Calculated properties

Within CHGNet 0.3.0 (machine-learned potential), Fe6GaSn in P4/mmm (at 10 GPa) (remark: doubtful: it relaxed to a cell whose proportions differ from the given one's by over 8%) is found to have a cell volume per atom of 11.9 Å³ per atom. In experiments on Ir (Fm-3m), the volume is 14.15 Å³/atom (diffraction). bcc Ir was studied in DFT-PBE, where its cell volume per atom equals 15.1 Å³ per atom. In experiments on InAs (F-43m), the volume is 27.79 Å³/atom (diffraction). Within DFT (LDA), InAs in No. 12 is found to have a cell volume per atom of 21.4 Å³ per atom. As measured, GeSe (Pnma) has a volume of 22.91 Å³/atom (diffraction). Within DFT-PBEsol, cubic GeSe is found to have a cell volume per atom of 21.4 Å³ per atom. Ba$_2$ScTaO$_6$ in No. 25 was studied in DFT (r2SCAN), where its cell volume per atom equals 14.1 Å³ per atom. In the lab, unstrained Te (P3221) shows a volume of 33.77 Å³/atom (diffraction). Within rSCAN, Te in No. 221 (-1% (001) biaxial strain) is found to have a cell volume per atom of 31.9 Å³ per atom. Measurements on Rh (Fm-3m) at ambient pressure find a volume of 13.75 Å³/atom (diffraction). face-centered cubic Rh (P = 7.5 GPa) was studied in MEAM (force field), where its cell volume per atom equals 13.4 Å³ per atom. Within DFT-PBEsol, TlGaPAs in P3m1 (+1% uniaxial strain along [0001]) is found to have a cell volume per atom of 24.9 Å³ per atom.